crystal, space group, case, theory, remark, result, experimental value
hexagonal La3MgSb5(11-22) slab, P63/mcm, -, r²SCAN, -, work function φ 3.87 eV, -
cubic SrCa3O4, Pm-3m, -, r²SCAN, -, magnetic moment 0.00 μ_B/atom, -
cubic Ni2HgIn, Fm-3m, -, GGA-PBEsol, -, shear modulus 36 GPa; elastic modulus (E) 99 GPa, -
trigonal ScBe2C2, P-3m1, -, r²SCAN, -, ρ_calc 3.17 g/cm3; decomposition energy ΔEd (compound minus competing phases) 111 meV/atom; cohesive energy per atom 5.71 eV/atom; DOS at the Fermi level 0.35 per eV per atom, -
rhombohedral Sr3LaP3, R3c, -, r²SCAN, -, ε∞ 8.58, -
rhombohedral LiNbO2 (lithium niobite), R3m, -, HSE06, -, calculated min. direct gap 2.45 eV; bandgap calculated with spin–orbit coupling (SOC) 2.39 eV, -
NiSeS, F-43m, -, r²SCAN+rVV10, -, direction-averaged CLTE at 300 K (full QHA with r2SCAN) 4.5 10⁻⁶/K; percentage of the positive CTE contribution offset by negative-Grüneisen modes at 300 K (r2SCAN+vdW) 3 %, -
MgAl2S4, R-3m, -, HSE06+D3, -, calculated min. direct gap 3.36 eV; ρ_calc 2.48 g/cm3; decomposition energy ΔEd (compound minus competing phases) 60 meV/atom, "MgAl2S4 (Pnma): band gap = 4.33 eV (single crystal, 13 K, optical absorption)"
Sc3ZnO, Pm-3m, -, GGA-PBEsol, -, magnetic moment 0.00 μ_B/atom, -
tetragonal FeSn (iron monostannide), P4/mmm, "double counting: fixed, bands: r2scan, kelvin: 600", "r²SCAN+DMFT at 600 K with a fixed double counting, paramagnetic, with an assumed rate for phonons", with mostly assumed scattering, DMFT-calculated specific electrical resistance at 600 K 61 uOhm cm, -
orthorhombic VWO5, Pmn21, -, r²SCAN+U, -, shear modulus 57 GPa; elastic modulus (E) 148 GPa, -
tetragonal lanthanum carbide, I4/mmm, -, r²SCAN, -, calculated VBM–CBM gap 0.00 eV, "band gap = 0 eV (a metal, no gap)"
tetragonal Sr3FeVReO9, P4mm, "wavelength: 555, thickness: 200", "r²SCAN, for the best-conducting or the mean polarisation", -, energy of the first plasmon for the polarisation of highest conductivity or averaged over polarisations 0.63 eV, -
orthorhombic TiGe3O8(110) slab, Cmmm, -, r²SCAN, -, surface energy per unit area 1.08 J m⁻², -
orthorhombic TlNbSe3, Cmc21, -, r²SCAN+rVV10, -, calculated VBM–CBM gap 0.17 eV, -
K8TaMo7O24, Pm-3m, -, r²SCAN, -, "difference in %R between polarizations (λ = 633 nm) 0 points; mean imaginary relative permittivity ε″ due to interband transitions in the 800–2500 nm range 0.9; volume-normalized absorption cross-section of a small spherical particle in water, averaged over λ = 700–1350 nm 45.3 μm² per μm³; volume-normalized absorption cross-section of a small spherical particle in water, averaged over λ = 400–700 nm 4.9 μm² per μm³", -